DFT results

[GGA-PBEsol] GaAl3SbAs3 (R3m), -1.2% uniaxial strain along [1-100]: calculated energy gap = 0.31 eV
[r²SCAN] Ba2AuN (R3m): conduction-band effective mass = 0.44 m0
[GGA-PBEsol] ZnS (P6_3mc), +2% isotropic strain within the (0001) plane: V/N = 19.7 Å³/atom [measured: unstrained ZnS (16-layer polytype, P63mc): volume = 19.78 Å³/atom (diffraction)]
[LDA] CdInGaSe2Te2 (C2): ΔHf = -0.41 eV per atom
[MACE-MPA-0 (machine-learned potential)] CaY2Cu2Au (I4mm): elastic modulus C44 = 26.80 GPa, νH = 0.279, longitudinal sound velocity vl (polycrystalline) = 3.766 km/s, speed of sound (shear waves, polycrystal) = 2.086 km/s, ΘD (elastic) = 244.7 K
[rigid-ion Morse (force field)] Ca3ZnO4 (I4/mmm): lowest ω_opt(Γ) (< 0 if imaginary) = -146.2 cm^-1
[HSE06] MgY2Ag (Fm-3m): lowest ω_opt(Γ) (< 0 if imaginary) = 69.12 cm^-1
[LDA] Ni5Al3 (Cmmm), +3% isotropic strain within the (010) plane (remark: without LO-TO splitting): highest optical phonon frequency at Γ = 386 cm^-1
[AM05] Cd2Sn2AsBiSb2 (C2): calculated energy gap = 0.00 eV
[SevenNet-l3i5 (machine-learned potential)] BaMgAl3 (I-4m2): arithmetic mean of the Voigt and Reuss shear moduli = 16.80 GPa, Hill-averaged Young's modulus = 44.40 GPa, elastic modulus C11 = 62.02 GPa, elastic modulus C12 = 22.31 GPa, elastic modulus C13 = 34.49 GPa, elastic modulus C33 = 72.52 GPa
[GGA-PBEsol] Ga4Al4NAs7 (R3m): ΔHf = -0.30 eV per atom
[LDA] ordered AgI0.75Br0.25 (I-42m) (remark: doubtful: it includes the strain energy of another functional's geometry): ΔHf = -0.38 eV per atom
[HSE06] In2Al5As4P3 (R3m), +1% biaxial strain in the (0001) plane: calculated energy gap = 1.69 eV
[r²SCAN] B19 WIr, -1.5% isotropic strain within the (010) plane: longest Ir bond length in the first coordination shell = 2.791 Å, relative change in the (010) interplanar spacing = 0.893 %
[vdW-DF3-opt2] W3PN2 (R32): density of states N(E) averaged over approximately EF ± 0.4 eV = 0.566 states/eV per atom
[MS-PBEl] Nb3SeTe8 (C2/m) (remark: doubtful: it includes the strain energy of another functional's geometry): ΔHf = -0.22 eV per atom